{"formula": "Sr2SnSe5", "sg": "P21212", "xc": "PBE+D3", "volume [Å³/atom]": 26, "experiment": "volume = 26.99 Å³/atom (293 K, diffraction)"}
{"formula": "Cl4W", "sg": "C2/m", "xc": "MS2", "volume [Å³/atom]": 26}
{"formula": "FHg", "sg": "I4/mmm", "xc": "PET-OMat (a learned potential that was trained on PBE), at its own relaxed structure and not DFT's", "volume [Å³/atom]": 20, "experiment": "volume = 18.25 Å³/atom (diffraction)"}
{"formula": "CrB-type BNb", "sg": "Cmcm", "xc": "DFT-LDA", "volume [Å³/atom]": 11, "experiment": "volume = 11.39 Å³/atom (diffraction)"}
{"formula": "YAlO3", "sg": "Pnma", "xc": "revPBE+D3", "volume [Å³/atom]": 10, "experiment": "YAlO3 (P63/mmc): volume = 12.34 Å³/atom (diffraction)"}
{"formula": "O4VY", "sg": "I4_1/amd", "xc": "HSE", "volume [Å³/atom]": 13, "experiment": "volume = 13.28 Å³/atom (diffraction)"}
{"formula": "Ge3La5", "sg": "P6_3/mcm", "xc": "AM05", "volume [Å³/atom]": 29}
{"formula": "B2CNi2Y", "sg": "I4/mmm", "xc": "optB86b-vdW", "volume [Å³/atom]": 11}
{"formula": "O6RbScSe2", "sg": "P6_3mc", "xc": "r²SCAN+D4", "volume [Å³/atom]": 16, "experiment": "volume = 16.57 Å³/atom (298 K, diffraction)"}
{"formula": "cubic ClNaO3", "xc": "r²SCAN+rVV10", "volume [Å³/atom]": 14, "experiment": "volume = 14.05 Å³/atom (diffraction)"}
{"formula": "CaI2", "sg": "P-3m1", "xc": "B3LYP", "remark": "it relaxed far from the starting structure", "volume [Å³/atom]": 68}
{"formula": "C15 Co2Ta", "xc": "AM05", "volume [Å³/atom]": 12, "experiment": "volume = 12.59 Å³/atom (diffraction)"}
{"formula": "rock-salt LiCl", "sg": "Fm-3m", "xc": "vdW-DF3-opt2", "volume [Å³/atom]": 16, "experiment": "volume = 17.00 Å³/atom (diffraction)"}
{"formula": "inverse spinel Fe2NiO4", "sg": "Imma", "xc": "r²SCAN0", "volume [Å³/atom]": 10}
{"formula": "Au3Hf", "sg": "Pmmn", "xc": "AM05", "volume [Å³/atom]": 17}
{"formula": "AgK2S4V", "sg": "Fddd", "xc": "optB86b-vdW", "volume [Å³/atom]": 25, "experiment": "volume = 26.18 Å³/atom (diffraction)"}
{"formula": "C2Ca", "sg": "I4/mmm", "xc": "r²SCAN", "volume [Å³/atom]": 16, "experiment": "C2Ca (P-1): volume = 16.32 Å³/atom (diffraction)"}
{"formula": "cubic EuO3Ti", "xc": "BEEF-vdW", "volume [Å³/atom]": 12, "experiment": "volume = 11.91 Å³/atom (diffraction)"}
{"formula": "CaFe4Sb12", "sg": "Im-3", "xc": "revPBE+D3", "volume [Å³/atom]": 22}
{"formula": "D022 TaAl3", "sg": "I4/mmm", "xc": "GGA-PBEsol", "volume [Å³/atom]": 16, "experiment": "volume = 15.75 Å³/atom (293 K, diffraction)"}
{"formula": "AlPd2", "sg": "Pnma", "xc": "B3LYP", "volume [Å³/atom]": 15}
{"formula": "Ni3S2", "sg": "R32", "xc": "revPBE+D3", "remark": "D3 may have made this false", "volume [Å³/atom]": 13, "experiment": "volume = 13.50 Å³/atom (diffraction)"}
{"formula": "Au2V", "sg": "Cmcm", "xc": "r²SCAN0", "volume [Å³/atom]": 17, "experiment": "volume = 15.93 Å³/atom (diffraction)"}
{"formula": "BCo", "sg": "Pnma", "xc": "GGA-PBE", "volume [Å³/atom]": 8, "experiment": "volume = 7.86 Å³/atom (diffraction)"}